Calculated properties

Crystal & Space group & Case & Functional & Remark & Calculated energy band gap [eV] & experiment \\
\hline
C6H18Cl4P2Si & P21/c & at 0.5 GPa & RS-DDH & - & 7.12 & - \\
NbTi₂SSe₅ & P3m1 & biaxially strained by +2% in the (0001) plane & r2SCAN & - & 0.00 & - \\
NaLuTe₂ & P6₃/mmc & - & HSE06 & - & 1.89 & - \\
ZnTl₃AsSe₄ & P1 & biaxially strained by +1% in the (001) plane, cell otherwise fixed & PBEsol & doubtful: the gap is so narrow that the bands may be crossed or inverted & 0.09 & - \\
ordered CGe₀.₅Si₀.₅ & R3m & at a pressure of 2 GPa & rev-vdW-DF2 & - & 0.00 & - \\
TaWS₂Se₂ & R3m & - & HSE06+D3(BJ) & - & 0.00 & - \\
Ga₃AlAsBi₃ & Pmm2 & same cell size and shape as Ga₃AlPBi₃ & r2SCAN & - & 0.00 & - \\
Al₇PAs₄Sb₂ & R3m & - & HSE06 & - & 0.99 & - \\
BaScCoO₆ & P312 & - & LDA & - & 0.00 & - \\
LaAgSeSO₈ & P3m1 & - & r2SCAN & - & 3.07 & - \\
LaPdPtGe₂ & C2 & - & HSE06 & - & 0.00 & - \\
chrysene (C₁₈H₁₂) & - & at a pressure of 1.5 GPa & HISS & - & 3.22 & C18H12 (C2/c) at ambient pressure: optical gap 3.3 eV (20 K, transmission EELS) \\
Au₃AgIn₃Sb₂ & I4̄m2 & biaxially strained by -1% in the (110) plane & HSE06 & - & 0.00 & - \\
C2H7N3O2 & P-1 & +2.4% biaxial strain in the (010) plane & r2SCAN & - & 4.18 & - \\
ordered AgSbSe₀.₅S₂.₅ & Cm & at a pressure of 6 GPa & LDA & - & 0.00 & - \\
Gd₃Pt₂AuIn₃ & P6̄2m & - & LDA & - & 0.00 & - \\